1. GeSi₂O₆ (C2), +2.4% uniaxial strain along [100]: HSE03 theoretical band-gap energy 6.33 eV
2. Cu2SnP2Cl2 (Fmm2): GGA-PBE theoretical band-gap energy 0.00 eV
3. NbTaLi₂O₆ (R3): HSE theoretical band-gap energy 4.92 eV
4. ordered GeS₀.₅Se₀.₅ (Pmn2₁), at 3 GPa: GGA-PBEsol theoretical band-gap energy 0.66 eV; vs expt.: GeS0.5Se0.5 (alloy, Pnma) at ambient pressure: band gap 1.28 eV (optical absorption)
5. cubic perovskite PdCaH₃: GGA-PBEsol theoretical band-gap energy 0.00 eV
6. scheelite-type TcAgO₄, +3% uniaxial strain along [001]: GGA-PBEsol theoretical band-gap energy 1.41 eV
7. Pb4Bi2S5Te2 (R-3m): SCAN theoretical band-gap energy 0.57 eV
8. SnBa₃S₅ (I4/mcm), +3% biaxial strain in the (001) plane, other dimensions held: GGA-PBEsol theoretical band-gap energy 1.61 eV
9. Sn2HfS6 (P-3m1), -2% biaxial strain in the (0001) plane: HSE06@PBE theoretical band-gap energy 1.89 eV
10. CuAgS (Cmcm): WC theoretical band-gap energy 0.00 eV; vs expt.: CuAgS (room-temperature orthorhombic (beta), Cmc21): band gap 1.25 eV (powder, 300 K, diffuse reflectance)
11. Rb₂FBr (P4/mbm), +0.5% uniaxial strain along [100]: r²SCAN theoretical band-gap energy 4.38 eV
12. TaBiCs₄F₁₂ (P3̄m1): mBJ theoretical band-gap energy 3.96 eV
13. SnCO₄ (I4̄): GW (G₀W₀@PBE) theoretical band-gap energy 4.64 eV
14. cubic TiSrO₃, started as Pmmm: GGA-PBE theoretical band-gap energy 1.87 eV; vs expt.: band gap 3.2 eV (bulk)
15. AuK₅O₂I₂ (Pbam): PBE0 theoretical band-gap energy 4.21 eV
16. wurtzite MgO (P63mc), +1.5% biaxial strain in the (0001) plane: HSE03 theoretical band-gap energy 4.57 eV; vs expt.: unstrained MgO (Fm-3m): band gap 7.7 eV (direct, optical)